First-principles data

1. BaAs3 (space group C2/m), +2% uniaxial strain along [001]: DFT-r2SCAN cell length a 10.19 angstrom, b-axis length 7.811 angstrom, unit-cell parameter c 6.221 angstrom, crystal density 5.304 g/cc, mean distance to the closest neighbouring atom 2.662 angstrom, minimum first-shell coordination distance d_min of Ba 3.283 angstrom [observed: BaAs3 (C2/m): a = 10.162 Å (quoted crystal data, on the paper's own axes)]
2. Ba3FeSb2O6 (space group P-3m1): rMS-RPBEl electronic density of states near the Fermi level (within about 0.4 eV) 0.391 states/eV per atom, spin polarisation in the vicinity of the Fermi level -46.13 %, maximum local spin moment 3.707 μ_B